tetragonal Sn4CGe3 [P-4m2, #115] by GFN1-xTB (tight binding) => volume 23.7 Å³/atom
rhombohedral ScNaSSe [R3m, #160] by DFT-LDA => volume 22.6 Å³/atom
tetragonal ZnBe4Se2Te3 [I-4m2, #119] by MACE-MPA-0 (machine-learned potential) => volume 21.9 Å³/atom
tetragonal Ag-Ni-Sn compound AgNiSn [P4/nmm, #129] by DFT-LDA => calculated band gap 0.00 eV
LuScSi2O7 [C2] by BEEF-vdW (remark: doubtful) => hole mass (harmonic mean over directions) 2.844 m_e
tetragonal ordered Zr0.5Ti0.5NiGe2 [P4mm, #99], pressure: 15 GPa by MS0 (remark: doubtful: the cell isn't fully relaxed) => density of states within about 0.2 eV of the Fermi level 0.611 states/eV per atom
WPt2 [Immm], at 12 GPa by rev-vdW-DF2 => calculated band gap 0.00 eV
monoclinic Sc2InAl2GaN6 [Pm, #6] by SOGGA => volume 10.1 Å³/atom
orthorhombic barium palladium oxide (Ba2PdO4) [Cmmm, #65] by WC => bulk modulus 87 GPa
monoclinic LaYSeS [Cm, #8] by r2SCAN meta-GGA => volume 24.7 Å³/atom
monoclinic ordered K0.5Rb1.5ZnSe2 [Cm, #8] by MACE-MPA-0+D3(BJ) (machine-learned potential) => energy of formation -1.06 eV/atom
tetragonal MgGa2SiN4 [I-42m, #121], pressure: 6 GPa by DFT (PBEsol) => static permittivity 9.2
trigonal V3S2Se4 [P-3m1, #164] by r2SCAN+D3(BJ) => net moment 0.35 μB/atom
orthorhombic gallium oxide (Ga2O3) [Pbcn, #60], -1% [001] uniaxial strain by HSE06 hybrid DFT => lattice constant a 7.387 Å, lattice constant b 4.995 Å, lattice constant c 5.054 Å, density 6.676 g/cm³, mean distance to the nearest neighbour 1.929 Å, shortest distance from O to its first shell of neighbours 1.921 Å; vs measured: unstrained Ga2O3 (α, R-3c): density = 6.4 g/cm³
In2BP3 [I-4m2], -1.5% uniaxial strain along [001] by r2SCAN meta-GGA => mean transverse strain 0.540 %
In2GaSe3 [C2/m] by rVV10 => energy of formation -0.48 eV/atom
tetragonal ordered Mg0.2Zn0.8Te [I-4, #82] by DFT (PBEsol) => static permittivity 10.7
hexagonal Sc-Nb-Zr compound ScNb3Zr2 [P-62m, #189] by PET-OMat-S (machine-learned potential) => energy of formation 0.21 eV/atom
orthorhombic ordered AlP0.75Sb0.25 [Amm2, #38] by r2SCAN meta-GGA => lowest optical phonon at the zone centre (negative if imaginary) 69.01 cm⁻¹, mean lattice thermal conductivity at 300 K 37.90 W/(m K), mean lattice thermal conductivity at 300 K with a single isotope of each element 38.52 W/(m K)
monoclinic SrPbCdO2Br2 [Cm, #8] by vdW-DF-C09 (remark: doubtful) => hole mass (harmonic mean over directions) 1.811 m_e
tetragonal CuPN2 [I-42d, #122], +2.25% strain along the [110] axis, no transverse cell relaxation by r2SCAN meta-GGA => mean distance to the nearest neighbour 1.762 Å, shortest distance from P to its first shell of neighbours 1.649 Å, longest distance from P to its first shell of neighbours 1.652 Å
tetragonal barium silver sulfide (BaAg2S2) [I4/mmm, #139] by r2SCAN-L => volume 22.8 Å³/atom; vs measured: BaAg2S2 (P-3m1): volume = 23.97 Å³/atom (diffraction)
hexagonal cobalt nitride (Co3N) [P6322, #182], -0.75% [0001] uniaxial strain by HSE06 hybrid DFT (remark: doubtful) => energy relative to the unstrained cell 0.193 meV/atom, uniaxial stress, positive in tension -0.759 GPa
orthorhombic W-Ir-Pt compound W2IrPt [Pmm2, #25] by DFT (PBEsol) => phonon-limited resistivity at 300 K 12.1 μΩ cm